formula, space group, case, lab value, method, remark, result
rocksalt CsI, -, -, CsI (Pm-3m): volume 47.62 Å³/atom (diffraction), GGA-PBE, -, volume per atom 61 Å3/atom
orthorhombic ordered Zr0.5Ti0.5O2(100), "Pmma, no. 51", d_slab = 5.8 Å, -, HSE, -, E_vac − E_CBM 3.6 eV
monoclinic SnSi4GeN8, "Pm, no. 6", -, -, r²SCAN, -, crystal density 4.233 g/cc; mean NN distance 1.755 Å; a-axis lattice constant 7.822 Å; lattice parameter b 3.010 Å; lattice parameter c 7.945 Å; lattice angle β of the conventional cell 119.3 degrees
tetragonal ordered ZnS0.8Te0.2, "I-4m2, no. 119", -, -, LDA, -, average electron effective mass 0.13 m0
Ruddlesden-Popper Sr2TiO4, I4/mmm, -, "a = 3.884, c = 12.589 Å (295 K, powder XRD)", GGA-PBEsol, -, a-axis lattice constant 3.876 Å; lattice parameter c 12.52 Å
trigonal CdZnSeTe, "P3m1, no. 156", "silver dopant on a cadmium site (Ag_Cd) (next to 4 Te), 1 out of 8", -, GGA-PBEsol, -, a-axis lattice constant 4.234 Å; lattice parameter c 14.20 Å; average distance from the dopant site to its 4 nearest neighbors 2.688 Å; atomic volume change ΔΩ/Ω0 -1.162 %
monoclinic GeSn3Si2N8, "Pm, no. 6", -, -, r²SCAN, doubtful: it includes the strain energy of another functional's geometry, "energy of mixing ΔE_mix (reference states: GeSi5N8 and GeSn5N8, both in space group Pm) 71.27 meV atom⁻¹"
orthorhombic SnSi2CGe2(100), "Imm2, no. 44", d_slab = 7.5 Å, -, GGA-PBEsol, doubtful, density of electronic states g(E) within roughly 0.2 eV on either side of the Fermi level 0.233 states/eV per atom
YIn2Ga9N12, P1, "neutral Ga vacancy (site 4 of 9), 24-atom cell", -, LDA, -, M_tot per cell 3 Bohr magnetons; largest atomic spin magnetic moment 0.747 Bohr magnetons
hexagonal InGa2N3, "P63mc, no. 186", "neutral nitrogen vacancy (V_N) (next to 3 Ga and 1 In), 36-atom supercell", -, GGA-PBE, "doubtful: the moment doesn't fit the electron count, so bands are partly filled on this k-mesh", calculated widest gap in the density of states around EF 0.734 eV; calculated gap between the highest occupied and lowest unoccupied levels 0.000 eV
orthorhombic NaLiCr2F8, "Immm, no. 71", -, -, MACE-MPA-0+D3(BJ) (machine-learned potential), -, bulk modulus B0 49 GPa
monoclinic ordered Hf0.5Zr0.5O2, "P21/m, no. 11", -, -, PBE0@PBE, -, calculated minimum direct band gap 7.092 eV
monoclinic ordered Cd0.75Zn0.25Se(010), "Cm, no. 8", d_slab = 8.4 Å, -, HSE06@PBE, -, ionization energy 6.4 eV
orthorhombic Y2Ni2Al(100), "Immm, no. 71", d_slab = 4.1 Å, -, AM05, -, density of electronic states g(E) within roughly 0.2 eV on either side of the Fermi level 1.050 states/eV per atom
cubic MgIr2Si(110), "Fm-3m, no. 225", d_slab = 6.3 Å, -, GGA-PBEsol, -, density of electronic states g(E) within roughly 0.2 eV on either side of the Fermi level 0.558 states/eV per atom
rhombohedral Al2O3(11-20), "R3m, no. 160", d_slab = 9.1 Å, -, vdW-DF-cx, -, ionization energy 6.7 eV
hexagonal ordered Ta0.5Nb0.5N, "P-6m2, no. 187", -, -, GGA-PBE, doubtful: it includes the strain energy of another functional's geometry, ΔHf -1.4 eV per atom
monoclinic Ga2Al2P3As(010), "Cm, no. 8", d_slab = 3.9 Å, -, GGA-PBE, -, γ_surf 0.6 J m⁻²
orthorhombic MgCd2Zn2Te5(010), "Imm2, no. 44", d_slab = 4.5 Å, -, PBE+D3, -, ionization energy 5.3 eV
orthorhombic ordered PdGe0.5Si0.5, "Pmn21, no. 31", "antimony dopant on a germanium site (Sb_Ge), (010) biaxial strain ε∥ = -3% (ordered-cell indexing), 25% Sb", -, GGA-PBEsol, -, density of electronic states g(E) within roughly 0.4 eV on either side of the Fermi level 0.288 states/eV per atom
monoclinic ZrTa2C3, "C2/m, no. 12", "tungsten dopant on a tantalum site (W_Ta) (site 2 of 2), doped with 12.5% tungsten", -, GGA-PBEsol, -, a-axis lattice constant 16.54 Å; lattice parameter b 3.182 Å; lattice parameter c 5.506 Å; average distance from the dopant site to its 6 nearest neighbors 2.234 Å; atomic volume change ΔΩ/Ω0 -0.675 %
LaYTa2O8, P2, -, -, LDA, -, calculated widest gap in the density of states around EF 3.859 eV; calculated gap between the highest occupied and lowest unoccupied levels 3.859 eV
monoclinic Ga3Al2PSb4, "Cm, no. 8", -, -, GGA-PBE, -, ΔHf -0.2 eV per atom
L12 AuPd3, Pm-3m, "(111) surface, 4.5 Å film", -, GGA-PBEsol, -, calculated energy gap 0.0 eV